{"compound": "Na2LiNbO4", "space_group": "P2/c", "method": "DFT (r2SCAN)", "compression modulus [GPa]": 88}
{"compound": "(0001) Ni2IrPt surface", "space_group": "R-3m, rhombohedral", "method": "DFT (r2SCAN)", "surface energy σ [J/m2]": 1.9}
{"compound": "K2MgSiTe2Se2", "space_group": "P-42_1m, tetragonal", "method": "r2SCAN+rVV10", "V/N [Å³ per atom]": 29}
{"compound": "ordered CoSb0.5As0.5", "space_group": "P-6m2, hexagonal", "method": "r2SCAN+rVV10", "net magnetic moment μ [Bohr magnetons per atom]": 0.0}
{"compound": "Ba6Cm2Mo3O18", "space_group": "R-3", "method": "r2SCAN+U", "ρ [g/cm3]": 7.01, "signed distance to the hull of all other phases (positive above) [meV atom⁻¹]": 18}
{"compound": "CuGaGeTe4", "space_group": "I-4, tetragonal", "method": "r2SCAN+rVV10", "compression modulus [GPa]": 37}
{"compound": "Zn20W6ON24Te", "space_group": "P3", "system": "neutral Zn vacancy", "method": "DFT (r2SCAN)", "total magnetic moment change ΔM upon vacancy formation [μB]": 0.00}
{"compound": "(102) chalcopyrite ZnGeP2 surface", "method": "r2SCAN+rVV10", "surface energy σ [J/m2]": 1.1}
{"compound": "(103) anti-K2NiF4-type Ca4P2O surface", "method": "r2SCAN+rVV10", "surface energy σ [J/m2]": 1.1}
{"compound": "RbThTi2O6", "space_group": "Pm-3m, cubic", "method": "DFT (r2SCAN)", "V/N [Å³ per atom]": 12}
{"compound": "Ba3Sr4Ge13", "space_group": "Cmcm, orthorhombic", "method": "DFT (r2SCAN)", "V/N [Å³ per atom]": 27}
{"compound": "NiSeO3", "space_group": "Pnma, orthorhombic", "method": "r2SCAN+U+rVV10", "largest site-resolved magnetic moment [μB]": 1.71, "net magnetization [T]": 0.00, "magnetic energy difference ΔE = E_other − EFM (lowest-energy other order) [meV per magnetic atom]": -21, "measured": "ordered moment 2.11 μB (for Ni, 2.3 K, neutron powder diffraction)"}
{"compound": "Ga4Ir5SiO20", "space_group": "Cmmm", "method": "DFT (r2SCAN)", "largest site-resolved magnetic moment [μB]": 0.71, "net magnetization [T]": 0.00, "Fermi-level spin polarization magnitude [%]": 0.00, "magnetic energy difference ΔE = E_other − EFM (lowest-energy other order) [meV per magnetic atom]": -59}
{"compound": "La2NiO4", "space_group": "P42/ncm", "method": "DFT (r2SCAN)", "E_form [eV per atom]": -3.0}
{"compound": "Al2BiSb", "space_group": "R3m", "system": "(11-20) surface", "method": "DFT (r2SCAN)", "remark": "on (11−20), O next to Al, H to Sb", "activation barrier Ea for H2O(ads) dissociation calculated with the r2SCAN functional [eV]": 0.73, "transition-state (TS) energy for H2O splitting at the r2SCAN level [eV]": -0.28, "r2SCAN dissociative adsorption energy of H2O (adjacent fragments) [eV]": -1.15}
{"compound": "NbO(PO4)", "space_group": "P212121", "method": "DFT (r2SCAN)", "V/N [Å³ per atom]": 14, "measured": "NbO(PO4) (P4/n): volume 11.97 Å³/atom (diffraction)"}
{"compound": "B2 NiGa", "method": "DFT (r2SCAN)", "ρ [g/cm3]": 8.95, "signed distance to the hull of all other phases (positive above) [meV atom⁻¹]": 41, "E_coh [eV per atom]": 4.11, "Fermi-level density of states [per eV per atom]": 0.40}
{"compound": "Sc6NbTe7I7", "space_group": "R32, rhombohedral", "method": "r2SCAN+D4", "ρ [g/cm3]": 4.82, "signed distance to the hull of all other phases (positive above) [meV atom⁻¹]": 92}
{"compound": "LiBeGaAs2", "space_group": "P-4m2", "method": "DFT (r2SCAN)", "calculated min. direct gap [eV]": 1.36}
{"compound": "MgHfF6", "space_group": "R-3", "method": "DFT (r2SCAN)", "G [GPa]": 25, "elastic modulus [GPa]": 43}
{"compound": "TiVCN", "space_group": "R3m", "method": "DFT (r2SCAN)", "G [GPa]": 204, "elastic modulus [GPa]": 491}
{"compound": "ThCr2Si2-type YIr2Si2", "method": "DFT (r2SCAN)", "V/N [Å³ per atom]": 16, "measured": "YIr2Si2 (P4/nmm): volume 16.12 Å³/atom (293 K, diffraction)"}
{"compound": "NaBi12AlTe21", "space_group": "P3, trigonal", "method": "r2SCAN+rVV10", "V/N [Å³ per atom]": 35}
{"compound": "Nd2CdTe4", "space_group": "Fd-3m, cubic", "method": "DFT (r2SCAN)", "G [GPa]": 13, "elastic modulus [GPa]": 36}
{"compound": "LiOCN", "space_group": "R3m, rhombohedral", "method": "DFT (r2SCAN)", "E_form [eV per atom]": -1.1}
{"compound": "ScTi5N3", "space_group": "C2/m", "method": "DFT (r2SCAN)", "G [GPa]": 114, "elastic modulus [GPa]": 283}
{"compound": "Mg4Sb2O9", "space_group": "P-3c1, trigonal", "method": "hybrid DFT (HSE06)", "calculated min. direct gap [eV]": 4.97, "calculated E_gap with SO coupling [eV]": 4.93, "ρ [g/cm3]": 5.00, "signed distance to the hull of all other phases (positive above) [meV atom⁻¹]": -15}
{"compound": "BaLa12", "space_group": "P-3", "method": "a learned potential, on slabs that it relaxed and DFT didn't", "weighted surface energy ⟨γ⟩ from the Wulff construction (slabs optimised with an ML potential, not with DFT) [J/m2]": 0.64, "Wulff area fraction of the main facet family from slabs relaxed with a machine-learning potential but not with DFT [%]": 48, "equilibrium morphology flatness from MLFF-optimised slabs without DFT re-optimisation": 2.15, "elongation of the equilibrium crystal shape from slabs relaxed with a machine-learned potential rather than DFT": 1, "Wulff shape sphericity (MLIP-relaxed slabs, no DFT relaxation)": 0.84}
{"compound": "RbHfAsS", "space_group": "R3m, rhombohedral", "method": "DFT (r2SCAN)", "V/N [Å³ per atom]": 26}
{"compound": "Mg31Zn8GeO40", "space_group": "P4/m", "method": "DFT (r2SCAN)", "ε_inf": 3.59, "min ω_opt(Γ) [cm⁻¹]": 81, "top of the phonon spectrum at Γ with the LO–TO correction applied [cm⁻¹]": 674}
{"compound": "MgGaAsS", "space_group": "R3m, rhombohedral", "method": "r2SCAN+rVV10", "ρ [g/cm3]": 3.67, "signed distance to the hull of all other phases (positive above) [meV atom⁻¹]": 110, "E_coh [eV per atom]": 3.71}
{"compound": "CsCuThSeS2", "space_group": "Cmcm", "method": "DFT (r2SCAN)", "net magnetic moment μ [Bohr magnetons per atom]": 0.0}